When Mn2CoAl (F-43m) is measured, the net moment is 0.482 μB/atom (on a polycrystal). DFT (r2SCAN) gives inverse Heusler Mn$_{2}$CoAl (F$\bar{4}$3m, #216) a magnetization M of 2.0 μ_B/atom.

DFT-PBE predicts that LiMoP$_{2}$O$_{8}$ (P3, #143) has a magnetization M of 0.1 μ_B/atom.

DFT-PBE gives cubic Ba₂RuSnO₆ (Fm3̄m) a magnetization M of 0.2 μ_B/atom.

DFT (r2SCAN) predicts that ZnRhCrO$_{4}$ (P4$_{3}$22, #95) has a magnetization M of 0.0 μ_B/atom.